compound  space group  case  functional  remark  result  observed
Mn4NaO12V3  Im-3  -  r²SCAN  -  largest atomic spin magnetic moment 3.580 Bohr magnetons  -
FeNbSi  Pnma  -  GGA-PBE  -  largest atomic spin magnetic moment 0.000 Bohr magnetons  -
MnSe  P6_3/mmc  -  LDA (VWN)  -  largest atomic spin magnetic moment 3.672 Bohr magnetons  -
Li2FeP2S6  P312  -  GGA-PBE  -  largest atomic spin magnetic moment 3.232 Bohr magnetons  -
Sr3TiFeO6  R-3c  -  PBE+U  -  largest atomic spin magnetic moment 3.740 Bohr magnetons  -
CsI3Mn  P6_3/mmc  -  GGA-PBEsol  -  largest atomic spin magnetic moment 4.351 Bohr magnetons  ordered moment = 3.7 μB (powder, for Mn, neutron diffraction)
AlFeLa2O6  R-3  -  GGA-PBEsol  doubtful: the run may have ended in a false, metastable or unconverged electronic or spin state  largest atomic spin magnetic moment 1.990 Bohr magnetons  -
AsF3Fe3O4  R3  -  PBE+U  -  largest atomic spin magnetic moment 3.750 Bohr magnetons  -
AuCr4InS8  F-43m  antiferromagnetic order between adjacent (001) planes  PBE+rVV10L  -  largest atomic spin magnetic moment 2.736 Bohr magnetons  -
CdCoCr4O8  F-43m  cell parameters taken from CoZnCr4O8  LDA+U  -  largest atomic spin magnetic moment 2.914 Bohr magnetons  -
FePb2TaO6  Fm-3m  -3% uniaxial strain along [001]  revPBE  not the ground state  largest atomic spin magnetic moment 4.000 Bohr magnetons  unstrained FePb2TaO6 (alloy, R3m): ordered moment = 3.08 μB (for Fe, 10 K, neutron powder diffraction)
Cr7HgO12  R-3  -  r²SCAN  -  largest atomic spin magnetic moment 2.900 Bohr magnetons  -
GdO3Y  P3m1  -  HSE03  -  largest atomic spin magnetic moment 6.842 Bohr magnetons  -
CrFeO3  R3c  -  GGA-PBEsol  -  largest atomic spin magnetic moment 3.576 Bohr magnetons  -
As2FeK3O8  C2/c  -  r²SCAN  -  largest atomic spin magnetic moment 4.180 Bohr magnetons  -
Co2F2O  I4/mmm  -  r²SCAN  -  largest atomic spin magnetic moment 2.620 Bohr magnetons  -
SrCa3Mn4O12  Pm  -  PBE+U  -  largest atomic spin magnetic moment 3.190 Bohr magnetons  -
BaCo2LaO6  P4/mmm  magnetic ordering: ferromagnetic  LDA+U  doubtful  largest atomic spin magnetic moment 2.428 Bohr magnetons  -
LiNa2Ni3O6  P-1  -  r²SCAN  -  largest atomic spin magnetic moment 0.851 Bohr magnetons  -
Au3Sn6V17  P31m  -  GGA-PBE  -  largest atomic spin magnetic moment 0.620 Bohr magnetons  -
Mn3O6PdRb2  R3m  -  PBE+U  -  largest atomic spin magnetic moment 3.750 Bohr magnetons  -
BaCl10Eu4  I4/mmm  -  PBE+U  -  largest atomic spin magnetic moment 6.740 Bohr magnetons  -
Cr2N5Nb2Zr  Imm2  -  GGA-PBE  not the ground state; doubtful: differences from other cells or methods may come from unequal k-meshes, smearings or other settings  largest atomic spin magnetic moment 2.178 Bohr magnetons  -
Sc4CoP  P4/mcc  -  GGA-PBE  -  largest atomic spin magnetic moment 0.000 Bohr magnetons  -
EuH2  Pnma  -  SCAN  -  largest atomic spin magnetic moment 6.616 Bohr magnetons  -
Zr18Co5Sn4  Pm  -  GGA-PBE  -  largest atomic spin magnetic moment 0.000 Bohr magnetons  -
GeRhSnTe6V  -  nanosheet, in-plane εxx = εyy = +4.8%  r²SCAN  -  largest atomic spin magnetic moment 1.943 Bohr magnetons  -
Mg3Ni20P6  Fm-3m  -  GGA-PBE  -  largest atomic spin magnetic moment 0.000 Bohr magnetons  -
CrHO2  I4/m  -  LDA  -  largest atomic spin magnetic moment 2.707 Bohr magnetons; E − E(Cmcm) 96.78 meV per atom  -
Fe3Li3O8Pd  R-3m  -  LDA+U  -  largest atomic spin magnetic moment 4.223 Bohr magnetons  -
Co3Na4O6  Cm  -  r²SCAN  -  largest atomic spin magnetic moment 2.670 Bohr magnetons  -
NiO3Zn2  P-3m1  (0001)-plane biaxial strain: -3%, cell clamped out of plane  r2SCAN+rVV10  -  largest atomic spin magnetic moment 1.616 Bohr magnetons; energy relative to the unstrained structure 26.90 meV per atom; mean biaxial stress (tension positive) -16.28 GPa  -